First-principles data

| Formula | Symmetry | Method | Result | experiment |
|---|---|---|---|---|
| Pt$_{2}$Ir$_{13}$Sc$_{5}$ | #123 | DFT (r2SCAN) | volume 15.1 Å³ per atom | - |
| HgBaO$_{2}$ | #12 | DD-r2SCANH with spin-orbit coupling | excess of the least direct gap over the band gap by DD-r2SCANH 0.20 eV | - |
| Mg(OH)$_{2}$·H$_{2}$O | #1 | r2SCAN+rVV10, at 0 K, by one route | spontaneous polarisation 19.3 μC/cm² | - |
| Pd$_{2}$TlS$_{3}$ | #164 | DFT (PBE) | density 6.26 g/cm³; energy above competing phases -10 meV/atom; cohesive energy 3.48 eV/atom | - |
| layered CrLiO$_{2}$ | #166 | r2SCAN+rVV10 | largest atomic moment 2.36 μB; magnetisation 0.00 T; lead of parallel spins over the best other order -70 meV per magnetic atom | ordered moment 2.68 μB (for Cr, neutron diffraction) |
| CuIn2AsSe2 | I-4m2 | r2SCAN+rVV10 | density 5.71 g/cm³; energy above competing phases 10 meV/atom; cohesive energy 3.45 eV/atom; states at Fermi level 0.00 per eV per atom | - |
| W$_{2}$CuBiO$_{8}$ | #2 | DFT (r2SCAN) | electronic permittivity by r2SCAN 5.72 | - |
| Be3N2 | R-3m | DFT (r2SCAN) | volume 7.9 Å³ per atom | Be3N2 (Ia-3): volume 6.75 Å³/atom (diffraction) |